First-principles data

With DFT (r2SCAN), we obtain for CaB₂O₄ in C2, No. 5 (no spin) a calculated smallest direct gap of 7.00 eV. With hybrid DFT (HSE06), we obtain for Tl2Zn3Se4 in Ibam a calculated smallest direct gap of 2.02 eV. Calculations on MnMoCl₅ in C222₁, No. 20 with r²SCAN+U+rVV10 yield a calculated smallest direct gap of 3.33 eV. With hybrid DFT (HSE06), we obtain for Rb₂SeCl₆ in Fm3̄m, No. 225 a calculated smallest direct gap of 3.40 eV. Calculations on K₃Li₉Bi₄ in Pm3̄m, No. 221 with hybrid DFT (HSE06) yield a calculated smallest direct gap of 0.29 eV. Calculations on ZnBe2N2 in P63mc with hybrid DFT (HSE06) yield a calculated smallest direct gap of 3.68 eV, a mass per unit volume of 4.54 g/cm3 and an E_hull (compound itself excluded from the hull) of 74 meV/atom. Calculations on LiInGe₂P₄ in I4̄, No. 82 with hybrid DFT (HSE06) yield a calculated smallest direct gap of 2.02 eV. Calculations on NaMnCrO₄ in P4₁22, No. 91 with r²SCAN+U yield a calculated smallest direct gap of 1.62 eV. Calculations on Cs2GaSbBr6 in R-3 with hybrid DFT (HSE06) yield a calculated smallest direct gap of 0.64 eV. Calculations on Li₂O₂ in P6̄m2, No. 187 with PBE0 yield a calculated smallest direct gap of 5.50 eV and a mass per unit volume of 2.32 g/cm3. Experiment gives Li2O2 (P63/mmc) an optical gap of 3.0 eV (powder, 295 K, UV/Vis diffuse reflectance) and a density of 2.31 g/cm³. Calculations on Ba4Zr5O14 in Cmmm with hybrid DFT (HSE06) yield a calculated smallest direct gap of 4.79 eV. Calculations on LiC₂O₂ in C2/m, No. 12 with hybrid DFT (HSE06) yield a calculated smallest direct gap of 4.05 eV. Calculations on Cu₂S in R3̄m, No. 166 with hybrid DFT (HSE06) yield a calculated smallest direct gap of 0.75 eV. In the lab, Cu2S (γ (chalcocite), P21/c) shows a smallest direct gap of 1.7 eV (film, 300 K, transmission and reflection). Calculations on AlSbO₃ in Pcca, No. 54 with r²SCAN+rVV10 yield a calculated smallest direct gap of 2.36 eV. With DFT (r2SCAN), we obtain for anti-CdCl2-type Cs2O in R-3m a calculated smallest direct gap of 1.88 eV. In experiments on it, the smallest direct gap is 2.2 eV (powder, 4.2 K, optical absorption). With hybrid DFT (HSE06), we obtain for Li2AgLuCl6 in C2/m a calculated smallest direct gap of 5.06 eV. Calculations on half-Heusler HfCoBi with hybrid DFT (HSE06) yield a calculated smallest direct gap of 1.94 eV. With hybrid DFT (HSE06), we obtain for TaRhSn in F-43m a calculated smallest direct gap of 2.10 eV. With hybrid DFT (HSE06), we obtain for K2InAlSe4 in I-4 a calculated smallest direct gap of 2.89 eV. With hybrid DFT (HSE06), we obtain for ThNF in R3̄m, No. 166 a calculated smallest direct gap of 3.27 eV, a mass per unit volume of 9.40 g/cm3 and an E_hull (compound itself excluded from the hull) of -129 meV/atom. Experiment gives ThNF (R-3m) a band gap of 3.0 eV (approximate experimental value). With DFT (PBE), we obtain for NdSeCl in P6̄2m, No. 189 (remark: 4f levels left out) a calculated smallest direct gap of 1.34 eV. With hybrid DFT (HSE06), we obtain for BaBeSiO₄ in P6₃, No. 173 a calculated smallest direct gap of 6.62 eV. Calculations on Sc₂CI₂ in P3̄m1, No. 164 with r²SCAN+rVV10 yield a calculated smallest direct gap of 1.40 eV. Calculations on KBF4 in R3m with DFT (PBE) yield a calculated smallest direct gap of 7.81 eV. With DFT (r2SCAN), we obtain for NaCu₃TiSe₄ in P4̄3m, No. 215 a calculated smallest direct gap of 1.95 eV. With hybrid DFT (HSE06), we obtain for Mg₃N₂ in Pn3̄m, No. 224 a calculated smallest direct gap of 2.43 eV and a mass per unit volume of 2.68 g/cm3. In experiments on Mg3N2 (Ia-3), the band gap is 2.8 eV and the density is 2.712 g/cm³ (298 K). With r²SCAN+rVV10, we obtain for BiCuOTe in P4/nmm, No. 129 a calculated smallest direct gap of 0.41 eV. Calculations on Tl₂Se in P31m, No. 157 with hybrid DFT (HSE06) yield a calculated smallest direct gap of 1.48 eV and a calculated band gap including spin-orbit coupling of 1.02 eV. Calculations on Ca3Bi6Te2Cl8 in C2/m with hybrid DFT (HSE06) yield a calculated smallest direct gap of 1.75 eV. With hybrid DFT (HSE06), we obtain for Rb₃HgF₅ in C2/c, No. 15 a calculated smallest direct gap of 3.90 eV. With hybrid DFT (HSE06), we obtain for RbGeTaS₅ in P1̄, No. 2 a calculated smallest direct gap of 1.65 eV. Measurements on RbGeTaS5 (P-1) find a band gap of 1.92 eV (triclinic). With r²SCAN+rVV10, we obtain for GeH₃Cl in Cmc2₁, No. 36 a calculated smallest direct gap of 5.23 eV.